| Compound | Symmetry | Method | Remark | Result |
|---|---|---|---|---|
| LaCuZn3 | P63/mmc, no. 194 | r2SCAN | - | volume-specific absorption cross-section σ_abs/V of a small sphere in H₂O (400–700 nm) 20 μm²/μm³; volume-specific absorption cross-section σ_abs/V of a small sphere in H₂O (700–1350 nm) 4.3 μm²/μm³ |
| ZrGeSb | P4/nmm, no. 129 | r2SCAN | - | nearest-neighbour Ge–Ge distance 2.71 Å; first-neighbor distance r(Zr–Ge) 2.89 Å; first-neighbor distance r(Zr–Sb) 2.96 Å |
| Ce6TaO12 | R-3 | r2SCAN+U | One compound that might be among its lowest competing phases, Ce16O27 (from the Materials Project, space group P1, with 86 atoms in its primitive cell), went uncalculated, so the energy above the hull may be too low | energy above the convex hull 0.0 meV atom⁻¹ |
| Y3Au7Si4 | C2/m | r2SCAN | - | volume per atom 19 Å3/atom |
| Ca2Zn7 | R-3m | r2SCAN | - | formation energy per atom -0.3 eV atom⁻¹ |
| NaIn(BF4)2 | P-3, no. 147 | HSE06 | - | theoretical lowest direct bandgap 6.11 eV; theoretical E_g (with SOC) 5.92 eV |
| AuPS2 | Pm, no. 6 | HSE06 | - | theoretical lowest direct bandgap 1.62 eV; theoretical E_g (with SOC) 1.40 eV; theoretical direct gap E_g,dir with spin-orbit coupling included 1.57 eV |
| BaPdUO6 | P-31c, no. 163 | r2SCAN | - | formation energy per atom -2.4 eV atom⁻¹ |